DFT results

At the mBEEF level, Hg2PbS4Zn [I-42m, no. 121] (lattice parameters set to CdHg2ZnS4 values) shows a calculated E_g (direct) of 1.901 eV.
At the MACE-MPA-0 (machine-learned potential) level, B1 indium(III) nitride (shear strain of +4.5% between the [110] and [001] directions) shows an elastic strain energy of 8.712 meV/atom and a τ of 4.806 GPa.
According to HSE06, HfZr3Ga2 [Fmm2] has a calculated E_gap of 0.00 eV.
According to r2SCAN, NTi2Zn MAX phase (+2% biaxial strain parallel to (0001), zero out-of-plane strain) has a mean NN distance of 2.276 Å, a shortest N nearest-neighbour distance of 2.088 Å and a distance from nitrogen to the furthest atom in its first coordination sphere of 2.088 Å.
At the HSE06 level, CuRuTi [I4mm, no. 107] shows a calculated E_gap of 0.00 eV.
According to HSE06, Cu2MgSc [Fm-3m, no. 225] has a volume of 16.5 Å3/atom.
At the PET-OMAD-S (machine-learned potential) level, AgBaP [P63/mmc, no. 194] shows a volume of 25.2 Å3/atom. When AgBaP (P63/mmc) is measured, the volume is 25.76 Å³/atom (diffraction).
According to PBEsol, O7Si2SnZr [C2, no. 5] has a calculated E_gap of 3.13 eV.